Calculated properties

strontium calcium fluoride (SrCaF2) in R-3m, O atom occupying a F lattice site, 25% O-doped by HSE06 hybrid DFT (remark: doubtful: the average over energy may be far from the value at the Fermi level itself, and can even change the other way) → average DOS within approximately ±0.4 eV of the Fermi level 0.205 states/eV per atom
A15 SnTa3, Cu atom occupying a Sn lattice site, 1-in-8 replacement by HSE06 hybrid DFT → average DOS within approximately ±0.4 eV of the Fermi level 0.859 states/eV per atom
Ga5InS2Te4 in Cm by MACE-MPA-0+D3(BJ) (machine-learned potential) → volume 27.7 Å³/atom
Cs3Bi3S3TeSe2 in Cm by TASK (remark: doubtful) → harmonic mean of the directional hole effective masses 0.942 mₑ
Li2O in Fm-3m, B substituting for Li, 1 in 32 by GW (G0W0@HSE06) → computed widest DOS gap near the Fermi level EF 6.720 eV, computed electronic gap between occupied and empty levels 6.720 eV [experiment: undoped Li2O (Fm-3m): optical gap = 6.6 eV (optical absorption)]
AsIn4N3 in Cm, Si atom occupying an In lattice site (next to 4 N), 1-in-16 replacement by r2SCAN meta-GGA → average DOS within approximately ±0.4 eV of the Fermi level 0.106 states/eV per atom
intermetallic TaPt2, (001) thin film, ~10 Å thick, outermost Pt replaced by Ag by HSE06 hybrid DFT → computed band gap Eg 0.00 eV
scandium hafnium zirconium nitride (Sc2HfZr5N8) in I4/mmm by PET-OMat-S (machine-learned potential) → volume 11.9 Å³/atom
Fr2KYBr6 in Fm-3m, (110) surface, 8.2 Å film by DFT (PBEsol) → conduction band minimum below the vacuum level 2.10 eV
intermetallic HfPt6Cu in P4/mmm, neutral H interstitial, 32-site supercell by r2SCAN meta-GGA → average DOS within approximately ±0.4 eV of the Fermi level 0.693 states/eV per atom
Sr2Bi3 in Pnna, (001) surface, 6.6 Å film by HSE06 hybrid DFT → work function 3.60 eV
lanthanum rhodium oxide (La4RhO7) in C2/m, neutral O monovacancy (site 3 of 4), 36-site supercell by HISS → average DOS within approximately ±0.4 eV of the Fermi level 0.071 states/eV per atom
Sc6Sn2N in Fm-3m, (111) surface, 5.1 Å film by HSE06 hybrid DFT (remark: doubtful: it includes the strain energy of another functional's geometry) → E_surf 1.12 J m⁻²
cadmium zinc selenide (CdZn3Se4) in Amm2, Te atom occupying a Se lattice site (next to 2 Cd and 2 Zn), 1-in-16 replacement by DD-r2SCANH → computed widest DOS gap near the Fermi level EF 2.154 eV, computed electronic gap between occupied and empty levels 2.154 eV [experiment: CdZn3Se4 (alloy, F-43m): band gap = 2.46 eV (film, 15 K, photoluminescence)]
tin carbide (SnC7) in P-43m by MACE-MPA-0 (machine-learned potential) → aggregate compressional wave velocity VP 8.307 km s⁻¹, S-wave velocity of the polycrystalline material 4.725 km s⁻¹, elastic Debye temperature θD 792.3 K
Al7P3As4 in R3m by r2SCAN meta-GGA → unit-cell edge length a 3.954 Å, lattice parameter c 67.80 Å
Pb4SeSnTe4 in I4mm by HSE06 hybrid DFT → computed smallest direct gap 0.611 eV
iron gallium boride (Fe6Ga2B) in P-62m by DFT (PBEsol) → formation enthalpy -0.20 eV per atom
zirconium gallium carbide (Zr2GaC) in R3m by r2SCAN+SOC → computed band gap Eg 0.00 eV
CaPdRuGe2 in I-4m2, Cu substituting for Pd, 1 in 5 by r2SCAN meta-GGA → average DOS within approximately ±0.4 eV of the Fermi level 0.419 states/eV per atom
magnesium ruthenium rhodium silicide (MgRuRhSi) in F-43m, Ga atom occupying a Si lattice site, 1-in-8 replacement by r2SCAN meta-GGA → unit-cell edge length a 5.957 Å, average distance from the dopant site to its 8 nearest neighbors 2.625 Å, relative change in volume per atom 0.809 %
barium platinum sulfide (Ba6PtS5) in C2/m, Cl atom occupying a S lattice site (site 3 of 3), 1-in-15 replacement by PET-OMat-S+D3(BJ) (machine-learned potential) → substitutional energy -0.46 eV
lanthanum ruthenium cobalt boride (LaRuCoB2) in I-4m2 by DFT (PBEsol) → minimum optical phonon frequency ω_min at the Γ point (imaginary modes negative) 104.9 cm^-1
CsSnFBr2 in P21/m, (010) surface, 10.9 Å film by HISS+SOC → computed smallest direct gap 3.326 eV
C15 Pt2Pu, Al atom occupying a Pt lattice site, 1-in-16 replacement by rVV10 (remark: doubtful: it includes the strain energy of another functional's geometry) → substitutional energy -0.72 eV
titanium gallium tin germanide (Ti4Ga2Sn5Ge) in Cm by MACE-MPA-0 (machine-learned potential) → formation enthalpy -0.26 eV per atom
niobium tungsten vanadium sulfide (NbWV2S8) in P3m1, neutral S monovacancy (site 6 of 8), 36-atom supercell, elemental reference states by r2SCAN+D3(BJ) → E_form 1.61 eV
Sb2H8IBr in P4mm by rev-vdW-DF2 → average electron effective mass 0.50 mₑ
intermetallic CaNi2Zn3 in P6/mmm, Cu atom occupying a Ni lattice site, 1-in-12 replacement by r2SCAN+rVV10 → average DOS within approximately ±0.4 eV of the Fermi level 0.448 states/eV per atom
Cd5S2Se2Te(010) surface in Cm, 4.3 Å thick by HSE06 hybrid DFT → mean distance to the closest neighbouring atom 2.530 Å, vertical distance between the film's topmost and bottommost nuclei 3.487 Å, shortest interatomic distance 2.458 Å
Hf2S3Se in P-3m1, nanosheet, 2L by HSE06+D3 → mean distance to the closest neighbouring atom 2.555 Å, vertical distance between the top and bottom atoms 9.427 Å, average spacing between adjacent layers 6.187 Å
As2F12Mn in P-1, nanosheet, 2L by HSE06 hybrid DFT → net magnetization 0.33 μB per atom